Calculated properties

DFT (r2SCAN) gives RbLaIn2Cl6 (R3) a lowest optical phonon at the zone centre (negative if imaginary) of 36.38 cm⁻¹, a mean electronic relative permittivity of 3.074, a long-wavelength refractive index (mean over directions) of 1.753 and a birefringence (extraordinary less ordinary index) of -0.025.
hybrid DFT (HSE06) predicts that Pt5PdSi3 (Amm2) has a density of states within about 0.2 eV of the Fermi level of 0.166 states/eV per atom.
LAK predicts that tetragonal Bi₂Mg₂NaK (P4mm) (remark: doubtful: the gap is so narrow that the bands may be inverted) has a hole mass (harmonic mean over directions) of 0.090 m_e.
DFT-LDA gives trigonal W₄Ta₅ (P-3m1) a density of states within about 0.2 eV of the Fermi level of 0.747 states/eV per atom.
DFT-LDA predicts that monoclinic TlKRb₂I₄ (P2/m) has an energy of formation of -1.53 eV per atom.
DFT (PBEsol) predicts that Ba3Y4O9 (R3) has a static permittivity of 23.4.
DFT (r2SCAN) predicts that hexagonal MoN (P6₃/mmc) has a resistivity from phonons at 300 K (in the basal plane) of 13.78 μΩ cm, a resistivity from phonons at 300 K (along c) of 57.62 μΩ cm, an electron-phonon coupling constant λ of 0.742 and an electrons' mean free path at 300 K of 4.551 nm.
PET-OMat-S (machine-learned potential) gives cubic W₂TaTi (F-43m) a lowest optical phonon at the zone centre (negative if imaginary) of 126.3 cm⁻¹.
Measurements on unstrained BaCO3 (Pnma) find a volume of 15.19 Å³/atom (diffraction). DFT (PBEsol) gives rhombohedral BaCO₃ (R3m) (biaxially strained by +1% in the (0001) plane) a volume of 14.8 Å³ per atom.
PET-OMAD-S (machine-learned potential) gives VPd2Ag (P4/mmm) a lowest optical phonon at the zone centre (negative if imaginary) of 96.57 cm⁻¹.
hybrid DFT (HSE06) predicts that tetragonal AuTa (P4/nmm) (+2.4% axial strain in the [100] direction) (remark: without LO-TO splitting) has a top optical phonon of 183 cm⁻¹.
DFT (r2SCAN) predicts that Pt9CdIn2 (P-3m1) (remark: without LO-TO splitting) has a top optical phonon of 184 cm⁻¹.
EAM (force field) gives hexagonal Pt₅W (P-62m) (remark: without LO-TO splitting) a top optical phonon of 148 cm⁻¹.
PET-MAD-S 1.6+D3(BJ) (machine-learned potential) predicts that tetragonal Ag₂Ba₂SeTeCl₂ (P4mm) has a lowest optical phonon at the zone centre (negative if imaginary) of 33.40 cm⁻¹.
MACE-MPA-0 (machine-learned potential) gives tetragonal MoW₂ (P4/mmm) a volume of 15.9 Å³ per atom.
HSE06+BSE gives MgBeC4 (Cmmm) a binding energy of the lowest direct exciton of 0.357 eV and a refractive index at 589 nm with excitons of 2.304.